Within WC, Sc2S3 in C2/m (-2.25% uniaxial strain along [010], other dimensions held) is found to have an energy relative to the unstrained structure of 5.084 meV per atom and a σ (uniaxial, tension positive) of -3.245 GPa. Within GGA-PBEsol, Rb2K2CdSb2 in R-3m, rhombohedral is found to have a volume per atom of 45.7 A^3/atom. Within GGA-PBEsol, SrYAl4 in I-4m2 is found to have a DOS within ~0.2 eV of EF of 0.648 states/eV per atom, a Voigt–Reuss–Hill shear modulus of 32.17 GPa, a Hill-averaged Young's modulus of 81.50 GPa, a single-crystal elastic constant C11 of 77.65 GPa, a single-crystal elastic constant C12 of 49.86 GPa and a single-crystal elastic constant C13 of 35.83 GPa. K2YTlI6 in R3, rhombohedral was studied in GGA-PBEsol, where its volume per atom equals 45.2 A^3/atom. Within r2SCAN+rVV10, cadmium cyanamide in R-3m, rhombohedral (uniaxially strained by +1.5% along [11-20]) is found to have a volume per atom of 13.1 A^3/atom. In the lab, unstrained CdCN2 (R-3m) shows a volume of 13.10 Å³/atom (diffraction). TaMn4Ru in F-43m was studied in MS0, where its volume per atom equals 11.9 A^3/atom. Within HSE06 hybrid DFT, Au3In in I4/mmm is found to have a calculated energy gap of 0.00 eV. Mg2ZnO3 in P4/nmm was studied in AM05, where its volume per atom equals 9.6 A^3/atom. Sr2SbSnP in P2_1/m, monoclinic was studied in r2SCAN+D3(BJ), where its calculated energy gap equals 0.60 eV. Within r2SCAN+D3(BJ)-ATM, InGa3As3N in Pm, monoclinic (uniaxially strained by +3.6% along [001]) is found to have an energy relative to the unstrained structure of 10.41 meV per atom and a σ (uniaxial, tension positive) of 4.520 GPa. Within SOGGA11, RhAl3 in Pm-3n, cubic is found to have a volume per atom of 14.9 A^3/atom. ordered AuMg0.5Zn0.5 in P4/mmm, tetragonal was studied in GGA-PBEsol (remark: without LO-TO splitting), where its highest phonon wavenumber at q = 0 (without LO–TO splitting) equals 254 cm-1. Within PET-MAD-S 1.6 (machine-learned potential), KTlCl4 in I41/a is found to have a volume per atom of 30.8 A^3/atom. When it is measured, the volume is 30.33 Å³/atom (diffraction). Within BEEF-vdW, KAlTe2 in I4/mcm is found to have a max. Γ phonon freq. (computed cell) of 328.7 cm-1. Within GGA-PBEsol, ordered Sn0.125Ge0.125Si0.75 in P-42m, tetragonal ((001) in-plane biaxial strain of -2.4%) is found to have a volume per atom of 21.3 A^3/atom. Rb5NaSOTe in P4mm, tetragonal was studied in HSE06 hybrid DFT, where its calculated energy gap equals 2.11 eV. h-boron nitride (uniaxially strained by -0.5% along [11-20]) was studied in HSE06 hybrid DFT, where its calculated energy gap equals 5.47 eV. Measurements on unstrained BN (hexagonal (α-BN), P63/mmc) find a band gap of 6.0 eV (approximate). ScGaAl2O6 in R3m, rhombohedral was studied in G0W0+BSE, where its refractive index n at 589 nm with electron-hole interaction equals 1.859. Within GGA-PBEsol, KTlIn2F4 in Pm, monoclinic is found to have a polycrystalline shear wave velocity of 1.299 km/s and a ΘD (elastic) of 160.8 K. CuInSiTe4 in I-4 was studied in r2SCAN meta-GGA, where its harmonic mean of the directional hole effective masses equals 0.283 m0. Ti5Ge in Cmmm, orthorhombic was studied in HSE06 hybrid DFT, where its calculated energy gap equals 0.00 eV. BaCd2O3 in P-3m1, trigonal was studied in PET-OMAD-S (machine-learned potential) (remark: without LO-TO splitting), where its highest phonon wavenumber at q = 0 (without LO–TO splitting) equals 483 cm-1. Within MACE-MPA-0 (machine-learned potential), ordered Zr2Si0.75Ge0.25 in P422, tetragonal is found to have a polycrystalline shear wave velocity of 3.491 km/s and a ΘD (elastic) of 427.7 K. CsMgRhCl6 in P312, trigonal was studied in HSE06 hybrid DFT, where its calculated energy gap equals 3.62 eV.